Simulation summary

At the DFT (PBEsol) level, trigonal CoNiSn (P3m1, No. 156) shows an atomic volume of 13.3 Å3/atom. Measurements on CoNiSn (P63/mmc) find a volume of 12.76 Å³/atom (diffraction).

At the MACE-MPA-0 (machine-learned potential) level, rhombohedral OZr₃ (R-3c, No. 167) shows an atomic volume of 18.5 Å3/atom. In the lab, it shows a volume of 17.83 Å³/atom (diffraction).

At the DFT (PBEsol) level, δ-MoN (P6₃mc, No. 186) (-4.5% [0001] uniaxial strain) shows an atomic volume of 9.7 Å3/atom. Measurements on unstrained MoN (P63mc) find a volume of 10.01 Å³/atom (diffraction).

According to MACE-MPA-0 (machine-learned potential), GePb5 (I-4m2) (at 1 GPa) has an atomic volume of 37.8 Å3/atom.

At the PET-OMat-S (machine-learned potential) level, Ni2HfTiO6 (R3) (-0.8% biaxial strain in the (0001) plane) shows an atomic volume of 10.8 Å3/atom.

According to DFT (PBEsol), hexagonal HfN (P6₃/mmc, No. 194) (-1% (0001) biaxial strain) has an atomic volume of 11.3 Å3/atom. In experiments on unstrained HfN (Fm-3m), the volume is 11.53 Å³/atom (diffraction).

At the DFT-LDA level, La2Al3In (Pmm2) shows an atomic volume of 23.7 Å3/atom.

At the DFT (PBE) level, hexagonal ordered Ba₀.₅Ca₀.₅TiO₃ (P-6m2, No. 187) shows an atomic volume of 14.1 Å3/atom.

At the DFT (PBEsol) level, hexagonal Ce₂NiSi₃ (P-6m2, No. 187) shows an atomic volume of 18.5 Å3/atom.

According to DFT (PBE), orthorhombic Bi₂K₄Ni (C222₁, No. 20) has an atomic volume of 39.6 Å3/atom.

According to PET-OMat-S (machine-learned potential), monoclinic O₄Se₂Ti₃ (C2, No. 5) (-1.5% (001) biaxial strain) has an atomic volume of 25.1 Å3/atom.

At the DFT (PBEsol) level, β-Zr (Im-3m) shows an atomic volume of 21.8 Å3/atom. When Zr (Im-3m) is measured, the volume is 23.72 Å³/atom (diffraction).

At the vdW-DF-cx level, AlB2-type HfB2 (P6/mmm) shows an atomic volume of 9.8 Å3/atom. Experiment gives HfB2 (P6/mmm) a volume of 9.90 Å³/atom (diffraction).

According to r2SCAN meta-GGA, monoclinic Ge₂PdPt₃Si₂ (Pm, No. 6) (+1.6% [100] uniaxial strain) has an atomic volume of 15.8 Å3/atom.

According to rSCAN, tetragonal Si₂W (I4/mmm, No. 139) has an atomic volume of 13.5 Å3/atom. In experiments on it, the volume is 13.48 Å³/atom (diffraction).

At the DFT (PBEsol) level, orthorhombic PdPtSi₂ (Pmn2₁, No. 31) (+1.6% (100) biaxial strain) shows an atomic volume of 14.9 Å3/atom.